DFT (PBEsol) gives Co2HfSi2 in I4/mmm (+0.8% biaxial strain in the (001) plane) an atomic volume of 13.2 Å^3/atom.

PBE0@PBE predicts that MgB2Cl8 in P-3m1 (in the MgB2Br8 lattice) has a computed minimum direct band gap of 5.019 eV.

PW91 gives a sheet of ZnSnBr6 (zinc tin bromide) (both in-plane lattice constants changed by +1%) (remark: doubtful) a directionally averaged hole effective mass (harmonic mean) of 2.682 mₑ.

PBE+D3(BJ) gives NbYAs2Cl2 in P-6m2 a ρ of 5.279 g/cm³, a ⟨dNN⟩ of 2.748 Å, a unit-cell parameter a of 3.201 Å, a c-axis lattice parameter of 14.27 Å and an Y-site bond length averaged over the 12 nearest neighbours of 3.078 Å.

DFT (PBEsol) predicts that Sr2ZrNbO6 in P4/mmm (at 2 GPa) has a density of states N(E) averaged over approximately EF ± 0.2 eV of 0.220 states/eV per atom.

vdW-DF-C09 gives Cs2HgS in Fm-3m a computed E_gap of 1.82 eV.

r²SCAN+D3(BJ) gives ordered Ge0.75Si0.25O2 in R-3 (remark: doubtful) a directionally averaged hole effective mass (harmonic mean) of 1.150 mₑ.

DFT (PBEsol) gives MnFeAs (manganese iron arsenide) in P4/nmm (+3% axial strain in the [110] direction) a density of states N(E) averaged over approximately EF ± 0.4 eV of 0.759 states/eV per atom and a maximum spin magnetic moment on a single atom of 3.207 μ_B. In experiments on unstrained MnFeAs (P4/nmm), the ordered moment is 3.6 μB (for Mn, neutron diffraction).

PET-OMat-S (machine-learned potential) gives ZrNb3Mo2C3 (zirconium niobium molybdenum carbide) in P3m1 (remark: without LO-TO splitting) an ω_max(Γ) of 625 cm-1.

MACE-MPA-0 (machine-learned potential) predicts that intermetallic AgCoAl in I4mm (biaxially strained by +3% in the (001) plane) has an energy relative to the unstrained structure of 7.866 meV per atom and a mean in-plane stress σ∥ (positive = tensile) of 2.879 GPa.

PET-OMat-S (machine-learned potential) predicts that L12 NiAu3 has a lowest optical phonon frequency at Γ (imaginary shown as negative) of 77.91 cm-1.

EAM (force field) gives intermetallic TaWMo2 in P2/m (under biaxial strain of +2% in the (001) plane, other dimensions fixed) an energy relative to the unstrained structure of 23.16 meV per atom and a mean in-plane stress σ∥ (positive = tensile) of 10.89 GPa.

r²SCAN0 gives ordered Ge0.3Si0.7 in R3m a computed E_gap of 1.75 eV. Experiment gives Ge0.3Si0.7 (alloy, amorphous) an optical gap of 1.5 eV (film, hydrogenated amorphous alloy).

DFT (PBEsol) predicts that O3-type CrNaS2 in R-3m has a unit-cell parameter a of 3.537 Å, a c-axis lattice parameter of 19.24 Å, a ρ of 3.324 g/cm³ and a ⟨dNN⟩ of 2.505 Å. As measured, it has a = 3.556, c = 19.365 Å (4 K, diffraction) and a density of 3.3 g/cm³ (caswellsilverite, calculated from cell, X-ray).

DFT-LDA predicts that bcc In has a density of states N(E) averaged over approximately EF ± 0.2 eV of 0.438 states/eV per atom, an avg. Fermi velocity vF of 15.77 10⁵ m/s, an elastic stiffness constant C11 of 50.55 GPa, an elastic stiffness constant C12 of 54.11 GPa and an elastic stiffness constant C44 of 13.16 GPa.

r²SCAN+D3(BJ) gives TaSn2ReS8 (tantalum tin rhenium sulfide) in P2/m an atomic volume of 21.6 Å^3/atom.

DFT (PBE) gives In3ScO6 (indium scandium oxide) in R3 (biaxially strained by -1% in the (0001) plane) a unit-cell parameter a of 5.468 Å, a c-axis lattice parameter of 14.86 Å, a ρ of 6.285 g/cm³, a ⟨dNN⟩ of 2.117 Å, a shortest bond length from Sc to its first coordination sphere of 2.079 Å and a longest Sc bond length in the first coordination shell of 2.210 Å.

r2SCAN meta-GGA predicts that CsCl-type RuZr (remark: without LO-TO splitting) has an ω_max(Γ) of 189 cm-1.

DFT (PBEsol) predicts that BaLaCo2O6 (barium lanthanum cobalt oxide) in P4/mmm (AFM, alternating (001) planes) has a density of states N(E) averaged over approximately EF ± 0.2 eV of 0.816 states/eV per atom and a ΔE vs. the FM-initialized calculation of 89.95 meV per Co atom.

DFT (PBEsol) predicts that TiPtIr2Si4 in Pm has a formation energy per atom of -0.69 eV per atom.

DFT (PBE) predicts that Ni (AFM, alternating (111) planes) has a maximum spin magnetic moment on a single atom of 0.269 μ_B and a total energy minus that of the run with ferromagnetic starting moments of 54.59 meV per Ni atom. In the lab, Ni (fcc, Fm-3m) shows an ordered moment of 0.6 μB (for Ni, 0 K, neutron diffraction).

MACE-MPA-0 (machine-learned potential) gives OsMoSe2Te2 in P2/m a modulus of rigidity (Hill average) of 41.19 GPa and a polycrystalline Young's modulus (Hill) of 107.5 GPa.

DFT (PBEsol) gives Ge2N2O in Cmc2_1 a ρ of 4.536 g/cm³, a ⟨dNN⟩ of 1.791 Å, a unit-cell parameter a of 9.343 Å, a unit cell dimension b of 5.784 Å, a c-axis lattice parameter of 5.128 Å and a Ge-site bond length averaged over the 4 nearest neighbours of 1.817 Å. When it is measured, a = 9.312, b = 5.755, c = 5.105 Å (diffraction, on the paper's own axes).

DFT (PBEsol) gives MnCoAs in P4/nmm (+2% biaxial strain in the (001) plane) a maximum spin magnetic moment on a single atom of 3.017 μ_B, an energy relative to the unstrained structure of 8.364 meV per atom and a mean in-plane stress σ∥ (positive = tensile) of 5.160 GPa.